Q: What does MACE-MPA-0 (machine-learned potential) give for α-Sr$_{3}$P$_{2}$O$_{8}$ (space group R$\bar{3}$m) (+1.6% equibiaxial strain in (0001))?
A: The mean atomic volume is 13.6 Å³/atom.
In the lab, unstrained Sr3P2O8 (R-3m) shows a volume of 12.76 Å³/atom (300 K, diffraction).

Task: estimate the GFN1-xTB (tight binding) result for zinc-blende Si$_{0.5}$Ge$_{0.5}$.
Answer: mean atomic volume 23.1 Å³/atom

Q: What does PBE+D3(BJ) give for B4 N3 P1 (space group R$\bar{3}$m)?
A: The mean atomic volume is 10.9 Å³/atom.

Q: What does GGA-PBE give for SnGe3HfSiN8 (space group Pm) (+1.5% uniaxial strain along [100])?
A: The mean atomic volume is 13.8 Å³/atom.

Q: What does r²SCAN give for GeZrO3 (space group Amm2)?
A: The mean atomic volume is 14.2 Å³/atom.

Q: What does GGA-PBE give for TiZrN2 (space group P4/mmm)?
A: The mean atomic volume is 11.0 Å³/atom.

Task: estimate the GGA-PBE result for Al3 As1 P1 Sb1 (space group P3m1) (under 4 GPa pressure).
Answer: mean atomic volume 23.3 Å³/atom

Task: estimate the PBE+D3(BJ) result for ordered Hf$_{0.5}$Ti$_{0.5}$Se$_{2}$ (space group C2/m) (-0.75% equibiaxial strain in (001)).
Answer: mean atomic volume 22.2 Å³/atom